crystal & space group & case & theory & remark & result & lab value \\
\hline
La$_{2}$(CN$_{2}$)$_{3}$ & C2/m & - & DFT-r2SCAN & - & ρ$_{calc}$ 3.39 g/cm^3; cohesion energy 6.28 eV atom⁻¹ & - \\
Sc$_{2}$Rh$_{2}$Ge & I4/mmm & - & DFT-r2SCAN & - & net magnetization 0.00 μB per atom & - \\
MgMnGe & P4/nmm & - & DFT-r2SCAN & - & heat of formation -0.30 eV atom⁻¹ & - \\
Y2TcS4 & Cmc21 & bands: r2scan, kelvin: 600 & r²SCAN+DMFT on the frontier bands at 600 K, paramagnetic & - & paramagnetic DMFT energy gap in a low-energy model of the frontier bands 0.0 eV; paramagnetic-state persistent on-site moment (one Cartesian component) from dynamical mean-field theory on the frontier bands 0.7 μ_B; z component of the instantaneous local moment in frontier-band DMFT 1.02 μ_B & - \\
monoclinic titanium(II) oxide & - & - & DFT-r2SCAN & the magnetic order is undecided & net magnetization 0.00 μB per atom & - \\
CaRh2 & Fd-3m & - & DFT-r2SCAN & - & net magnetization 0.00 μB per atom & - \\
MnP2O7 & P63/m & - & r²SCAN+U & - & heat of formation -2.24 eV atom⁻¹ & - \\
nickel(IV) fluoride (NiF$_{4}$) & Cmce & no spin & r²SCAN+U & - & heat of formation -1.35 eV atom⁻¹ & - \\
TaW2B4 & Immm & - & DFT-PBE & - & ρ$_{calc}$ 14.13 g/cm^3; ΔE vs. competing phases 7 meV/atom; cohesion energy 7.62 eV atom⁻¹; electronic density of states at the Fermi level N(E$_{F}$) 0.32 per eV per atom & - \\
CoBe3B2 & P6/mmm & - & DFT-r2SCAN & - & heat of formation 0.15 eV atom⁻¹ & - \\
SrAl$_{2}$Sn$_{2}$ & P$\bar{3}$m1 & - & DFT-r2SCAN & - & ρ$_{calc}$ 4.48 g/cm^3; ΔE vs. competing phases 38 meV/atom; cohesion energy 3.42 eV atom⁻¹; electronic density of states at the Fermi level N(E$_{F}$) 0.13 per eV per atom & - \\
BaCaPt & Pnma & - & DFT-r2SCAN & - & volume 30.7 Å^3/atom & - \\
NaPd2B2 & Fddd & - & DFT-PBE & - & heat of formation 0.01 eV atom⁻¹ & - \\
Cs$_{2}$RbYF$_{6}$ & P2$_{1}$/c & - & DFT-HSE06 & - & calculated direct gap E$_{g}$^dir 8.59 eV & - \\
Mn$_{2}$FeO$_{2}$(AsO$_{4}$) & P$\bar{1}$ & - & r²SCAN+U & - & net magnetization 0.00 μB per atom & - \\
KGdRu$_{4}$P$_{4}$ & P4/mmm & - & DFT-r2SCAN & - & volume 18.1 Å^3/atom & - \\
TlB2F7 & Pa-3 & - & an optimally tuned hybrid (PBE-based) & - & short-range HFX fraction α$_{SR}$ (tuned) 66.5 %; spread Ω of the Wannier function used in the optimal tuning 2.37 Å² & - \\
RbKP$_{2}$O$_{6}$ & C2 & gap: HSE06, wavelength: 589, thickness: 500 & r²SCAN with independent particles and HSE06's gap, at long wavelengths & - & static refractive index in the independent-particle approximation 1.51; IPA birefringence Δn(0) in the static limit 0.021 & - \\
LaAgTi2O6 & P4/mmm & - & DFT-HSE06 & - & heat of formation -2.87 eV atom⁻¹ & - \\
Zr$_{6}$Rh$_{16}$Si$_{7}$ & Fm$\bar{3}$m & - & DFT-r2SCAN & - & ρ$_{calc}$ 9.26 g/cm^3; ΔE vs. competing phases 11 meV/atom; cohesion energy 6.31 eV atom⁻¹; electronic density of states at the Fermi level N(E$_{F}$) 0.50 per eV per atom & - \\
sodium iron trifluoride (NaFeF$_{3}$) & Cmcm & - & r²SCAN+U & - & largest atom-resolved magnetic moment 3.47 μ_B; magnetisation μ$_{0M}$ 0.00 T; ferromagnetic stabilization energy relative to the lowest competing magnetic order -9 meV per magnetic atom & NaFeF3 (Pnma): ordered moment = 4.25 μB (for Fe, at 2 K, by neutron diffraction, on a powder) \\
K$_{2}$PtTe & Cmcm & - & DFT-HSE06 & - & net magnetization 0.00 μB per atom & - \\
MnScO3 & P63cm & - & DFT-HSE06 & - & heat of formation -2.84 eV atom⁻¹ & - \\
Cr$_{5}$Se$_{7}$Cl & R3m & - & DFT-r2SCAN & - & volume 21.0 Å^3/atom & - \\